Computed values

r2SCAN+rVV10 run on Zn2Cd3SeSTe3 (space group Cm) finished: volume = 28 Å³ per atom
DFT (PBEsol) run on c-boron nitride finished: volume = 6 Å³ per atom [experiment: volume = 5.91 Å³/atom (diffraction)]